SnPN3 (space group Amm2) was studied in PET-OMat-S (machine-learned potential), where its volume per atom equals 14 Å3/atom.
Within PET-OMat-S (machine-learned potential), Ta5ZrC6 (space group P-3m1) is found to have a volume per atom of 11 Å3/atom.
Within WC, AgLiBaGeSe4 (space group I-4) (+1% uniaxial strain parallel to [001]) is found to have a volume per atom of 26 Å3/atom.
MoNbS4 (space group P-6m2) (pressure: 0.5 GPa) was studied in GFN1-xTB (tight binding), where its volume per atom equals 17 Å3/atom.
Within DFT (r2SCAN), Ni2Co3Si10 (space group Immm) (-1% (001) biaxial strain) is found to have a volume per atom of 12 Å3/atom.
B2 cobalt aluminide was studied in EAM (force field), where its volume per atom equals 13 Å3/atom.
Within DFT-PBE, NbTaY2O8 (space group C2) (-1.5% uniaxial strain parallel to [010]) is found to have a volume per atom of 12 Å3/atom.
Within DFT-PBE, wurtzite AlSb (space group P63mc) is found to have a volume per atom of 30 Å3/atom. As measured, AlSb (F-43m) has a volume of 28.86 Å³/atom (diffraction).
CoMoSi (space group F-43m) was studied in DFT-PBEsol, where its volume per atom equals 14 Å3/atom.
Within DFT-PBEsol, half-Heusler YPdBi (space group F-43m) is found to have a volume per atom of 24 Å3/atom.
Within DFT-PBEsol, Mo2W2NbTa (space group Amm2) (+1% uniaxial strain parallel to [010]) is found to have a volume per atom of 16 Å3/atom.
ordered Sn0.6Ge0.4 (space group P4/mbm) (+1% uniaxial strain parallel to [110]) was studied in DFT (r2SCAN), where its volume per atom equals 24 Å3/atom.
Within revPBE, TaZrSi4 (space group Amm2) is found to have a volume per atom of 16 Å3/atom.
Ni3Co3Ru2 (space group P-4m2) was studied in DFT-PBE (remark: doubtful), where its volume per atom equals 12 Å3/atom.
PbZnEr (space group F-43m) was studied in SevenNet-l3i5 (machine-learned potential) (remark: not the ground state), where its volume per atom equals 24 Å3/atom.
ordered Hf0.5Zr0.5Si (space group P4/mmm) was studied in PET-MAD-S 1.6 (machine-learned potential), where its volume per atom equals 19 Å3/atom.
NiPdPt2Ge4 (space group Pm) (pressure: 4.5 GPa) was studied in PET-OMat-S (machine-learned potential), where its volume per atom equals 16 Å3/atom.
Within PET-MAD-S 1.6 (machine-learned potential), TiSnBa2O6 (space group P4/mmm) (-2% (001) biaxial strain) is found to have a volume per atom of 13 Å3/atom.
CdPbS2 (space group P3m1) was studied in DFT-PBEsol, where its volume per atom equals 29 Å3/atom.
Within GFN1-xTB (tight binding), AlB3P4 (space group Imm2) (pressure: 2 GPa) is found to have a volume per atom of 17 Å3/atom.
HfZr (space group P-6m2) (at 1.5 GPa) was studied in DFT (r2SCAN), where its volume per atom equals 23 Å3/atom.
ZrGeSiO6 (space group P2) was studied in CHGNet 0.3.0 (machine-learned potential), where its volume per atom equals 19 Å3/atom.
Within CHGNet 0.3.0 (machine-learned potential), TaBiSr2O6 (space group I4/m) is found to have a volume per atom of 15 Å3/atom.
Co9Mo (space group P-6m2) (-0.8% (0001) biaxial strain) was studied in DFT-PBEsol, where its volume per atom equals 11 Å3/atom.
Within DFT-PBEsol, PbBaS2 (space group R-3m) (-3% uniaxial strain parallel to [11-20]) is found to have a volume per atom of 29 Å3/atom.
LiScC2 (space group P4/nmm) was studied in DFT-PBE, where its volume per atom equals 11 Å3/atom.
Co2Al13Cd (space group Amm2) was studied in WC, where its volume per atom equals 16 Å3/atom.
Within PBE+D3(BJ), Zn10SSe8Te (space group Cm) is found to have a volume per atom of 23 Å3/atom.
palladinite (palladium oxide) was studied in DFT (r2SCAN), where its volume per atom equals 13 Å3/atom. When PdO (P42/mmc) is measured, the volume is 12.23 Å³/atom (diffraction).
Within PBE+D3, CuSn3O4 (space group Pmm2) is found to have a volume per atom of 18 Å3/atom.
Na2TaNbO6 (space group R3) was studied in DFT-PBE, where its volume per atom equals 12 Å3/atom.
Within DFT-PBEsol, Ga5InSbAs5 (space group P3m1) (+2% (0001) biaxial strain) is found to have a volume per atom of 25 Å3/atom.